Simulation summary

1. Hf<sub>4</sub>NbC<sub>3</sub>N<sub>2</sub> (010) surface in Imm2, 6.8 Å thick film: PET-OMAD-S (machine-learned potential) surface energy σ 1.7 J m-2
2. B1 titanium(IV) carbide (110) surface, 4.6 Å thick film: DFT-PBE surface energy σ 3.7 J m-2 [measured: TiC (Fm-3m): mean surface energy 1.19 J/m² (polycrystal)]
3. TaNbO<sub>5</sub> in Cm: DFT-PBE cell length a 8.600 angstrom, unit-cell edge length b 6.743 angstrom, cell length c 5.846 angstrom
4. titanium orthosilicate in Cmmm, Ag-for-Si substitution, site fraction 1/4: DFT-PBEsol cell length a 6.314 angstrom, unit-cell edge length b 6.329 angstrom, cell length c 2.871 angstrom, average bond length at the dopant site (6 nearest neighbors) 2.043 angstrom, volume change per atom 4.861 %
5. germanium(II) sulfide (11-20) surface in R3m, 3.8 Å thick film: DFT-PBEsol E<sub>vac</sub> − E<sub>VBM</sub> 4.9 eV [measured: GeS (orthorhombic layered, Pnma): ionisation energy 5.74 eV (XPS)]
6. IrPtSi<sub>2</sub> in P2<sub>1</sub>/m, Sb-for-Si substitution (6-fold site), site fraction 1/16: DFT-PBEsol cell length a 5.439 angstrom, unit-cell edge length b 3.603 angstrom, cell length c 6.041 angstrom, average bond length at the dopant site (6 nearest neighbors) 2.618 angstrom, volume change per atom 2.092 %
7. TaNbN<sub>2</sub> (100) surface in Imm2, 4.4 Å thick film: rev-vdW-DF2 electronic DOS in a window of about ±0.2 eV centered on the Fermi energy 0.838 states/eV per atom
8. Li<sub>3</sub>In (100) surface in I4/mmm, 8.4 Å thick film: DFT (r2SCAN) work function Φ 3.4 eV
9. WMo2 in P-3m1, Zr substituting for W, 1 in 9: DFT (r2SCAN) electronic DOS in a window of about ±0.4 eV centered on the Fermi energy 0.493 states/eV per atom
10. Pb<sub>3</sub>ZrTi<sub>2</sub>O<sub>9</sub> in Pmm2, Ag-for-Pb substitution (site 2 of 2), site fraction 1/6: HSEsol calculated gap between the highest occupied and lowest unoccupied levels 1.712 eV, total spin magnetic moment of the cell 1 μ_B, highest spin moment of any atom 0.394 μ_B
11. wurtzite gallium monophosphide (10-10) surface, 10.0 Å thick film: PBE+D3(BJ) E<sub>vac</sub> − E<sub>VBM</sub> 5.2 eV [measured: GaP (F-43m): ionisation energy 6 eV (approximate)]
12. LaIr<sub>2</sub>As<sub>2</sub> in Cmme, Ga-for-As substitution (5-fold site), site fraction 1/12: DFT-PBE electronic DOS in a window of about ±0.4 eV centered on the Fermi energy 0.516 states/eV per atom